DFT results

Task: estimate the r2SCAN+D4 result for Ca2MgO3 in Immm.
Answer: average volume per atom 12 A^3/atom

Task: estimate the OFR2 result for Nb5Ta in F-43m.
Answer: average volume per atom 18 A^3/atom

Task: estimate the PBEsol result for Sn2Rh in Fm-3m.
Answer: average volume per atom 21 A^3/atom
Measurements on Sn2Rh (I4/mcm) find a volume of 19.37 Å³/atom (diffraction).

Q: What does PET-OMat-S (machine-learned potential) give for GeSc2Te4 in I-4m2?
A: The average volume per atom is 29 A^3/atom.

Q: What does PET-MAD-S 1.6 (machine-learned potential) give for GaTi2C MAX phase in P63/mmc?
A: The average volume per atom is 14 A^3/atom.

Q: What does SevenNet-0 (machine-learned potential) give for CdPbOCl2 in P21/c?
A: The average volume per atom is 24 A^3/atom.

Task: estimate the r2SCAN result for IrV2Te6 in C2/m.
Answer: average volume per atom 25 A^3/atom

Task: estimate the PBEsol result for Mg2AuAl in Fmmm (remark: doubtful: it relaxed to a cell whose proportions differ from the given one's by over 8%).
Answer: average volume per atom 18 A^3/atom

Task: estimate the EAM (force field) result for Fe2Co4PdPt5 in Cm.
Answer: average volume per atom 13 A^3/atom

Task: estimate the HSE12 result for TiTaNi2Al4 in Pmm2.
Answer: average volume per atom 14 A^3/atom

Q: What does PBEsol give for MnTa in Pm-3m?
A: The average volume per atom is 14 A^3/atom.

Task: estimate the r2SCAN result for clinopyroxene ScNaGe2O6.
Answer: average volume per atom 12 A^3/atom
As measured, it has a volume of 12.38 Å³/atom (293 K, diffraction).